Boltzmann equation in the hybrid HSE06 predicts that orthorhombic GaZnGeN3 (C2221) has a proportion of lattice thermal conductivity due to interband phonon tunnelling at 300 K (Boltzmann transport, HSE06) of 0.50 %, a HSE06 Boltzmann-transport lattice thermal conductivity anisotropy (highest/lowest direction) at 300 K of 1.16, a HSE06 lattice thermal conductivity along the least conductive direction at 300 K of 70.2 W/(m K), an average phonon broadening relative to mode frequency at 300 K from the BTE with the HSE06 hybrid functional of 0.45 % and a mean phonon thermal conductivity at 300 K from Boltzmann transport with the HSE06 hybrid functional of 75.18 W/(m K). Boltzmann equation in the hybrid HSE06 gives rock-salt ZnO (Fm-3m) a proportion of lattice thermal conductivity due to interband phonon tunnelling at 300 K (Boltzmann transport, HSE06) of 4.07 %, a HSE06 Boltzmann-transport lattice thermal conductivity anisotropy (highest/lowest direction) at 300 K of 1.00, a min. principal κL (300 K, BTE, HSE06) of 10.03 W/(m K), an average phonon broadening relative to mode frequency at 300 K from the BTE with the HSE06 hybrid functional of 6.25 % and a directionally averaged HSE06 κL at 300 K of 10.0 W/(m K). Experiment gives ZnO (P63mc) a thermal conductivity of 60 W/(m K) (300 K). Boltzmann equation in the hybrid HSE06 gives monoclinic GeB2O5 (P21) a proportion of lattice thermal conductivity due to interband phonon tunnelling at 300 K (Boltzmann transport, HSE06) of 2.48 %, a HSE06 Boltzmann-transport lattice thermal conductivity anisotropy (highest/lowest direction) at 300 K of 1.61, a HSE06 lattice thermal conductivity along the least conductive direction at 300 K of 11.5 W/(m K), an average phonon broadening relative to mode frequency at 300 K from the BTE with the HSE06 hybrid functional of 0.60 % and a mean phonon thermal conductivity at 300 K from Boltzmann transport with the HSE06 hybrid functional of 14.25 W/(m K). Boltzmann equation in the hybrid HSE06 predicts that rhombohedral magnesium orthovanadate (Mg3V2O8) (R-3m) has a proportion of lattice thermal conductivity due to interband phonon tunnelling at 300 K (Boltzmann transport, HSE06) of 7.14 %, a HSE06 Boltzmann-transport lattice thermal conductivity anisotropy (highest/lowest direction) at 300 K of 1.29, a HSE06 lattice thermal conductivity along the least conductive direction at 300 K of 6.50 W/(m K), an average phonon broadening relative to mode frequency at 300 K from the BTE with the HSE06 hybrid functional of 1.88 % and a mean phonon thermal conductivity at 300 K from Boltzmann transport with the HSE06 hybrid functional of 7.14 W/(m K). Boltzmann equation in the hybrid HSE06 predicts that orthorhombic TiHfZn2N4 (Pmn21) has a proportion of lattice thermal conductivity due to interband phonon tunnelling at 300 K (Boltzmann transport, HSE06) of 0.88 %, a HSE06 Boltzmann-transport lattice thermal conductivity anisotropy (highest/lowest direction) at 300 K of 1.18, a HSE06 lattice thermal conductivity along the least conductive direction at 300 K of 18.5 W/(m K), an average phonon broadening relative to mode frequency at 300 K from the BTE with the HSE06 hybrid functional of 1.13 % and a mean phonon thermal conductivity at 300 K from Boltzmann transport with the HSE06 hybrid functional of 19.68 W/(m K). Boltzmann equation in the hybrid HSE06 predicts that monoclinic AuCuSe3S (P21/m) has a proportion of lattice thermal conductivity due to interband phonon tunnelling at 300 K (Boltzmann transport, HSE06) of 3.05 %, a HSE06 Boltzmann-transport lattice thermal conductivity anisotropy (highest/lowest direction) at 300 K of 3.47, a min. principal κL (300 K, BTE, HSE06) of 1.41 W/(m K), an average phonon broadening relative to mode frequency at 300 K from the BTE with the HSE06 hybrid functional of 2.23 % and a directionally averaged HSE06 κL at 300 K of 3.5 W/(m K). Boltzmann equation in the hybrid HSE06 predicts that trigonal V2Mg4O9 (P-3c1) has a proportion of lattice thermal conductivity due to interband phonon tunnelling at 300 K (Boltzmann transport, HSE06) of 19.05 %, a HSE06 Boltzmann-transport lattice thermal conductivity anisotropy (highest/lowest direction) at 300 K of 1.19, a HSE06 lattice thermal conductivity along the least conductive direction at 300 K of 4.60 W/(m K), an average phonon broadening relative to mode frequency at 300 K from the BTE with the HSE06 hybrid functional of 2.88 % and a mean phonon thermal conductivity at 300 K from Boltzmann transport with the HSE06 hybrid functional of 4.85 W/(m K). Boltzmann equation in the hybrid HSE06 predicts that hexagonal CaSiTeO6 (P-6c2) has a proportion of lattice thermal conductivity due to interband phonon tunnelling at 300 K (Boltzmann transport, HSE06) of 1.35 %, a HSE06 Boltzmann-transport lattice thermal conductivity anisotropy (highest/lowest direction) at 300 K of 3.00, a min. principal κL (300 K, BTE, HSE06) of 7.30 W/(m K), an average phonon broadening relative to mode frequency at 300 K from the BTE with the HSE06 hybrid functional of 0.85 % and a directionally averaged HSE06 κL at 300 K of 17.0 W/(m K). Boltzmann equation in the hybrid HSE06 predicts that tetragonal HgMgS2 (P-4m2) has a proportion of lattice thermal conductivity due to interband phonon tunnelling at 300 K (Boltzmann transport, HSE06) of 2.72 %, a HSE06 Boltzmann-transport lattice thermal conductivity anisotropy (highest/lowest direction) at 300 K of 1.83, a min. principal κL (300 K, BTE, HSE06) of 2.26 W/(m K), an average phonon broadening relative to mode frequency at 300 K from the BTE with the HSE06 hybrid functional of 3.15 %, a mean phonon thermal conductivity at 300 K from Boltzmann transport with the HSE06 hybrid functional of 3.52 W/(m K) and a directionally averaged HSE06 κL at 300 K with 50 nm grains of 2.2 W/(m K). Boltzmann equation in the hybrid HSE06 gives Rh2TeO6 (P42/mnm) a proportion of lattice thermal conductivity due to interband phonon tunnelling at 300 K (Boltzmann transport, HSE06) of 1.49 %, a HSE06 Boltzmann-transport lattice thermal conductivity anisotropy (highest/lowest direction) at 300 K of 1.82, a min. principal κL (300 K, BTE, HSE06) of 24.23 W/(m K), an average phonon broadening relative to mode frequency at 300 K from the BTE with the HSE06 hybrid functional of 0.65 % and a directionally averaged HSE06 κL at 300 K of 30.9 W/(m K). Boltzmann equation in the hybrid HSE06 gives rhombohedral GeSi3 (R-3m) a proportion of lattice thermal conductivity due to interband phonon tunnelling at 300 K (Boltzmann transport, HSE06) of 0.00 %, a HSE06 Boltzmann-transport lattice thermal conductivity anisotropy (highest/lowest direction) at 300 K of 1.61, a min. principal κL (300 K, BTE, HSE06) of 46.95 W/(m K), an average phonon broadening relative to mode frequency at 300 K from the BTE with the HSE06 hybrid functional of 0.30 % and a directionally averaged HSE06 κL at 300 K of 66.1 W/(m K). In experiments on Si0.75Ge0.25 (alloy, amorphous), the thermal conductivity is 0.76 W/(m K) (298 K, cross-plane, sputtered film). Boltzmann equation in the hybrid HSE06 predicts that monoclinic nickel metasilicate (NiSiO3) (C2/c) has a proportion of lattice thermal conductivity due to interband phonon tunnelling at 300 K (Boltzmann transport, HSE06) of 10.29 % and an average phonon broadening relative to mode frequency at 300 K from the BTE with the HSE06 hybrid functional of 1.96 %.